{"formula": "platinum germanide (Pt2Ge)", "sg": "Pnma", "case": "(112) face", "xc": "r²SCAN", "work function [eV]": 5.17}
{"formula": "K3Br2Cl", "sg": "I4/mmm", "xc": "HSE", "computed band-gap energy [eV]": 5.76}
{"formula": "Ba2Ir intermetallic", "sg": "Cmcm", "xc": "GGA-PBE", "E_f [eV per atom]": -0.12}
{"formula": "calcium cerium bismuth oxide (CaCeBi2O6)", "sg": "P-1", "xc": "r²SCAN", "crystal density [g/cm3]": 7.61, "cohesive energy (E_coh) [eV per atom]": 5.12}
{"formula": "4H-SiC with aluminum and tin doping concentrations of 10^19.58 and 10^17.2 cm^-3, respectively, grown at 1950 °C, an anion share of 0.5 and a hydrogen pressure of 10^−1 bar", "xc": "r2SCAN", "remark": "hydrogen from H2 or its compound with the anion, whichever gives it the lower chemical potential", "decimal logarithm of the hole number density per cubic centimetre": 18.84, "log10 of the compensating charge concentration in cm⁻³": 14.64, "thermodynamic supersaturation [eV]": 0.341}
{"formula": "dimer configuration F-Si(NH)-Si-Br", "xc": "GGA-PBE", "strain plus steric repulsion energy [eV per dimer]": 0.95, "ionisation potential [eV]": 5.56}
{"formula": "delafossite copper gallium oxide", "sg": "R-3m", "case": "(01-12) face", "xc": "the study of adsorption in HSE06+D4 (starting from r2SCAN's structures)", "E_ads of CO (HSE06+D4) [eV]": -0.36}
{"formula": "thallium zinc tantalum oxide (TlZn2TaO6)", "sg": "R3", "xc": "r2SCAN+rVV10", "atomic volume [Å³ per atom]": 11.6}
{"formula": "Pb4OF6", "sg": "P42/nmc", "xc": "r²SCAN", "atomic volume [Å³ per atom]": 19.0}
{"formula": "Si: silicon with 2 C and 1 F added, structure cf98ac", "xc": "PBEsol", "relative energy (starting structure = 0) [eV]": -0.15}
{"formula": "silver tantalum telluride (AgTaTe3)", "sg": "Cmcm", "xc": "r2SCAN+rVV10", "magnetic moment per atom [μ_B/atom]": 0.00}
{"formula": "Ba–O in Al1Ga34In1N36", "xc": "HSE06 with charge correction, and PBE+U band edges corrected to HSE06", "trap energy ET − EV [eV]": 0.9035, "PL energy [eV]": 1.84}
{"formula": "4H-SiC with the addition of 2 Cl and 1 H (q = +2, structure 772545)", "xc": "PBEsol", "relative energy (starting structure = 0) [eV]": -2.01}
{"formula": "Ba11Te9F4", "sg": "R-3m", "xc": "HSE", "computed band-gap energy [eV]": 2.31}
{"formula": "InPS4", "sg": "C2/m", "expt.": "InPS4 (I-4): band gap 3.44 eV", "xc": "HSE", "computed band-gap energy [eV]": 2.32}
{"formula": "YPd intermetallic", "sg": "Cmcm", "case": "(111) face", "xc": "r²SCAN", "surface energy σ [J/m²]": 1.12}
{"formula": "HfTe3O8", "sg": "Ia-3", "expt.": "volume 14.99 Å³/atom (diffraction)", "xc": "r²SCAN", "atomic volume [Å³ per atom]": 15.2}
{"formula": "alpha-BaCu2S2", "xc": "r2SCAN+rVV10", "crystal density [g/cm3]": 5.76, "signed distance to the hull of all other phases (positive above) [meV/atom]": -9, "cohesive energy (E_coh) [eV per atom]": 4.47}
{"formula": "B3 aluminium phosphide", "xc": "r2SCAN+rVV10", "magnetic moment per atom [μ_B/atom]": 0.00}
{"formula": "Heusler ScPt2Sn", "xc": "r²SCAN", "E_f [eV per atom]": -0.93}
{"formula": "Rh3SnB", "sg": "Pm-3m", "xc": "r²SCAN", "atomic volume [Å³ per atom]": 13.9}
{"formula": "CaNb3O3", "sg": "Pm-3m", "xc": "r²SCAN", "crystal density [g/cm3]": 6.94, "signed distance to the hull of all other phases (positive above) [meV/atom]": 444, "cohesive energy (E_coh) [eV per atom]": 6.09, "electronic density of states at the Fermi level N(EF) [per eV per atom]": 0.66}
{"formula": "A15 trimolybdenum silicide", "expt.": "volume 14.61 Å³/atom (diffraction)", "xc": "r²SCAN", "atomic volume [Å³ per atom]": 14.6}
{"formula": "yttrium rhodium germanide (Y2Rh3Ge)", "sg": "R-3m", "xc": "r2SCAN+rVV10", "crystal density [g/cm3]": 8.86, "signed distance to the hull of all other phases (positive above) [meV/atom]": -17, "cohesive energy (E_coh) [eV per atom]": 5.97, "electronic density of states at the Fermi level N(EF) [per eV per atom]": 0.53}
{"formula": "parascandolaite (potassium magnesium trifluoride)", "xc": "HSE", "computed band-gap energy [eV]": 9.61}
{"formula": "ScSb2O4Cl", "sg": "P4/mmm", "xc": "HSE", "computed direct band gap [eV]": 2.51}
{"formula": "ordered W0.5Mo0.5C", "sg": "P-6m2", "case": "(10-10) face", "xc": "RPBE", "dissociative adsorption barrier of gas-phase N2 (RPBE) [eV]": 0.13, "RPBE energy barrier for N2 dissociation from the molecularly adsorbed state [eV]": 1.04, "RPBE transition-state energy for N2 dissociation [eV]": 0.06, "RPBE molecular adsorption energy of N2 [eV]": -0.98, "DFT-RPBE energy of side-by-side N2 dissociation products [eV]": -0.64}
{"formula": "L12 Pt3Pb", "sg": "Pm-3m", "xc": "r²SCAN", "crystal density [g/cm3]": 19.19, "signed distance to the hull of all other phases (positive above) [meV/atom]": 36, "cohesive energy (E_coh) [eV per atom]": 5.08, "electronic density of states at the Fermi level N(EF) [per eV per atom]": 0.29}
{"formula": "Ca2PCl", "sg": "R-3m", "xc": "HSE", "computed band-gap energy [eV]": 2.22}
{"formula": "Cl/Si1Ge3Si1/NC stack stretched by 1% and carrying 2.45×10¹³ holes cm⁻²", "xc": "LDA (charged gate)", "electric-field-induced band gap shift [meV]": -26, "gate voltage Vg [V]": -2.79, "capacitive equivalent oxide thickness (CET) [nm]": 1.60}
{"formula": "U2NiC2", "sg": "I4/mmm", "xc": "r²SCAN", "E_f [eV per atom]": -0.28}
{"formula": "PbFCl-type HoSF", "expt.": "volume 16.11 Å³/atom (diffraction)", "xc": "r²SCAN", "atomic volume [Å³ per atom]": 15.9}